Calculated properties

We ran hybrid DFT (HSE06) on orthorhombic CoO3Rb2 (Cmce) and found that its calculated min. direct gap is 3.14 eV, its D_calc is 3.98 g/cc and its energy relative to the most stable decomposition products is -13 meV/atom.
When K8MnGa4Al3O16(OH)4 (P1) is calculated with hybrid DFT (HSE06), the calculated min. direct gap is 1.90 eV and the calculated band gap including spin-orbit coupling is 1.86 eV.
When monoclinic C2F6O (C2) is calculated with hybrid DFT (HSE06), the calculated min. direct gap is 10.94 eV.
As measured, Al0.5Ga1.5O3 (alloy, monoclinic beta, C2/m) has a band gap of 5.15 eV (film, XPS energy loss onset). We ran DFT (r2SCAN) on monoclinic AlGa3O6 (P21/c) and found that its calculated min. direct gap is 3.52 eV.
We ran hybrid DFT (HSE06) on monoclinic Hf3O8V2 (P2/c) and found that its calculated min. direct gap is 2.68 eV.
We ran r2SCAN+U+rVV10 on Fe2O(AsF6)4 (Pmc21) and found that its calculated min. direct gap is 3.56 eV.
When trigonal HfNi3O5 (P3) is calculated with r2SCAN+U, the calculated min. direct gap is 3.52 eV.
When rhombohedral BaF12V2 (R-3m) is calculated with hybrid DFT (HSE06), the calculated min. direct gap is 5.00 eV, the D_calc is 3.21 g/cc and the energy relative to the most stable decomposition products is -56 meV/atom.